## NbMoAs2 (space group Pc), 2 + 2 superlattice
PET-MAD-S 1.6 (machine-learned potential) results
formation energy per atom: -0.52 eV/atom

## InCdZn<sub>2</sub>Ca<sub>2</sub>Ba (space group R-3m, no. 166), 2/2 SL
HSE06 results
remark: doubtful: it includes the strain energy of another functional's geometry
formation energy per atom: -0.29 eV/atom

## TiTaSi (space group P4/nbm, no. 125), 2/2 SL
PET-MAD-S 1.6 (machine-learned potential) results
bulk elastic modulus: 151 GPa

## gallium phosphate (GaPO<sub>4</sub>) (space group I-4, no. 82)
HSE06+BSE results
median energy of optical excitations: 10.29 eV

## AlPt<sub>2</sub> (space group I4/mmm, no. 139)
HSE06 results
bulk elastic modulus: 216 GPa

## SnInPt<sub>2</sub>Ba<sub>2</sub>Ge<sub>4</sub> (space group P4mm, no. 99), 1/1 SL
PBEsol results
mean density of states in a window of roughly ±0.4 eV centred on E<sub>F</sub>: 0.351 states/eV per atom
G<sub>Hill</sub>: 35.26 GPa
isotropic Young's modulus in the Voigt–Reuss–Hill (VRH) scheme: 92.28 GPa
Poisson's ratio (Voigt–Reuss–Hill average): 0.308
isotropic aggregate V<sub>P</sub>: 3.843 km/s
v<sub>t</sub> (polycrystal): 2.022 km/s

## SrCaVO3 (space group P2/m), 1 + 1 superlattice
mTASK results
remark: not the ground state
largest single-site spin moment (m<sub>max</sub>): 2.781 μB

## InCu<sub>3</sub> (space group Pm-3m, no. 221)
r2SCAN results
ρ: 9.150 g cm⁻³
mean nearest-neighbour (NN) spacing: 2.696 Å
cell length a: 3.813 Å
average distance between Cu and its 12 nearest neighbours: 2.696 Å

## CsCl-type rhodium aluminide
M11-L results
mean density of states in a window of roughly ±0.4 eV centred on E<sub>F</sub>: 0.434 states/eV per atom

## Mo2AsP (space group Pmm2), 1 + 1 superlattice
MACE-MPA-0 (machine-learned potential) results
cell volume per atom: 15.0 Å³ per atom

## TiZrSc<sub>4</sub>O<sub>2</sub> (space group P-6m2, no. 187), 1/1 SL
HSE06 results
calculated band-gap energy: 0.00 eV

## V<sub>2</sub>CGe (space group P6<sub>3</sub>/mmc, no. 194)
PBEsol+DMFT results
largest lasting magnetic moment of any d shell in the paramagnetic regime: 0.172 μB
maximum instantaneous local moment of a d shell: 1.788 μB
m*/m<sub>band</sub>: 1.193

## A15 Ta<sub>3</sub>Ge
r2SCAN results
calculated band-gap energy: 0.00 eV
experiment: band gap = 0 eV (A15 (Cr3Si type), a metal, no gap)

## LaYMnRh2 (space group Pmmn), 2 + 2 superlattice
r2SCAN results
average distance between La and its 15 nearest neighbours: 3.355 Å

## Ni<sub>6</sub>PtPd (space group P-3m1, no. 164), 2/2 SL
EAM (force field) results
G<sub>Hill</sub>: 58.16 GPa
isotropic Young's modulus in the Voigt–Reuss–Hill (VRH) scheme: 157.5 GPa
Poisson's ratio (Voigt–Reuss–Hill average): 0.354
isotropic aggregate V<sub>P</sub>: 4.719 km/s
v<sub>t</sub> (polycrystal): 2.241 km/s
θ<sub>D</sub> from elastic constants: 330.5 K

## FeRhZr<sub>4</sub> (space group I422, no. 97)
LDA results
mean density of states in a window of roughly ±0.4 eV centred on E<sub>F</sub>: 1.148 states/eV per atom

## BaSrCaMgCd2Sb2As2 (space group Cm), 1 + 1 superlattice
MACE-MPA-0 (machine-learned potential) results
θ<sub>D</sub> from elastic constants: 217.4 K

## TiRu<sub>2</sub>Nb (space group P4/mmm, no. 123)
PBEsol+DMFT results
calculated band-gap energy: 0.00 eV

## Ti<sub>2</sub>HfN (space group Cmc2<sub>1</sub>, no. 36)
SevenNet-0 (machine-learned potential) results
bulk elastic modulus: 125 GPa

## 3R-TaS2 (space group R3m)
LDA results
mean density of states in a window of roughly ±0.4 eV centred on E<sub>F</sub>: 0.638 states/eV per atom

## Ni<sub>2</sub>ZrHfSi<sub>4</sub> (space group P4mm, no. 99)
LDA results
mean density of states in a window of roughly ±0.4 eV centred on E<sub>F</sub>: 0.615 states/eV per atom

## Al<sub>2</sub>Rb<sub>2</sub>AsP (space group P2/m, no. 10), 1/1 SL
HSE06 results
average distance between P and its 3 nearest neighbours: 2.463 Å
average distance between As and its 3 nearest neighbours: 2.536 Å

## Sr2Pt6BC (space group P4mm), 2 + 2 superlattice
HSE06 results
formation energy per atom: -0.49 eV/atom

## Cd3Zn3SeSTe4 (space group P1, #1), superlattice with 2/2 periodicity
PET-MAD-S 1.6 (machine-learned potential) results
bulk elastic modulus: 46 GPa

## Cu<sub>2</sub>Pd<sub>3</sub> (space group R-3m, no. 166)
PBEsol results
formation energy per atom: -0.02 eV/atom

## Ni<sub>6</sub>PtPdCo<sub>4</sub> (space group P3m1, no. 156), 1/1 SL
PBEsol results
cell volume per atom: 11.4 Å³ per atom

## Ta<sub>2</sub>ZrHfCr<sub>2</sub>C<sub>6</sub> (space group Pmm2, no. 25), 1/1 SL
PBEsol+DMFT results
calculated band-gap energy: 0.00 eV

## PtCo<sub>3</sub> (space group Pmmn, no. 59)
MS-B86bl results
mean density of states in a window of roughly ±0.4 eV centred on E<sub>F</sub>: 0.703 states/eV per atom
spin polarisation in the vicinity of the Fermi level: -56.20 %
largest single-site spin moment (m<sub>max</sub>): 1.898 μB

## hcp niobium (space group P6<sub>3</sub>/mmc, no. 194)
MS-B86bl results
cell volume per atom: 18.4 Å³ per atom
experiment: Nb (Im-3m): volume = 17.98 Å³/atom (diffraction)

## GaAlCr<sub>4</sub> (space group P4/mmm, no. 123), 1/1 SL
r2SCAN results
remark: doubtful
bulk elastic modulus: 104 GPa

## Cu<sub>2</sub>Ir<sub>4</sub>TiZr (space group P4/mmm, no. 123), 2/2 SL
r2SCAN results
cell volume per atom: 14.4 Å³ per atom

## HgCdOTe (space group I2<sub>1</sub>2<sub>1</sub>2<sub>1</sub>, no. 24), 1/1 SL
SevenNet-l3i5 (machine-learned potential) results
remark: doubtful: it relaxed to a cell whose proportions differ from the given one's by over 8%
bulk elastic modulus: 60 GPa